A neutral Nb vacancy (site 5 of 7) in Nb13Rh3 in Amm2 (32-atom cell) was studied in DFT-HSE06, where its electronic DOS in a window of about ±0.4 eV centered on the Fermi energy equals 0.697 states/eV per atom.
the AgBS2 (001) surface in C2/c (11.6 Å thick) was studied in DFT-HSE06, where its calculated E_g equals 3.31 eV.
the BaGaAl (100) surface in P4/nmm (4.4 Å thick) was studied in N12-SX (remark: doubtful: it includes the strain energy of another functional's geometry), where its specific surface energy equals 0.80 J/m^2.
Within PET-OMat-S (machine-learned potential), PbSi2Ge3 in C2221 is found to have an average volume per atom of 25.0 A^3/atom.
A Ga_S center (site 2 of 3) in ZrS3 in P21/m (1 out of 36) was studied in DFT (LDA), where its calculated largest gap near E_F equals 0.961 eV and its calculated gap between the highest occupied and lowest unoccupied levels equals 0.000 eV. As measured, undoped ZrS3 (P21/m) has a band gap of 1.91 eV.
A Pd_Ni center (site 3 of 3) in WNi7 in P-6m2 (1 out of 21) was studied in PET-OMat-S (machine-learned potential), where its substitutional energy equals 0.23 eV.
A Fe_Ni center in Sc4IrNi2Cu in R-3m (12.5% Fe substitution) was studied in r2SCAN+rVV10, where its electronic DOS in a window of about ±0.4 eV centered on the Fermi energy equals 0.556 states/eV per atom.
LaScAgGa in F-43m was studied in DFT-PBEsol (remark: without LO-TO splitting), where its highest optical phonon frequency at Γ equals 156 cm^-1.
B2 SmTl was studied in PBEsol+SOC, where its electronic DOS in a window of about ±0.2 eV centered on the Fermi energy equals 4.949 states/eV per atom, its maximum spin magnetic moment on a single atom equals 5.478 μB and its largest orbital moment magnitude on any atom equals 1.874 μB.
Within HSE06+D3, NbCl3Br in C2/m is found to have an average volume per atom of 27.0 A^3/atom.
RhPt8Al2 in C2/m was studied in HSE12s, where its electronic DOS in a window of about ±0.4 eV centered on the Fermi energy equals 0.549 states/eV per atom.
Within DFT-PBEsol, an As_O center (6-fold site) in Cs2CaCd2O4 in C2/m (1 out of 12) is found to have a substitutional energy of 4.24 eV.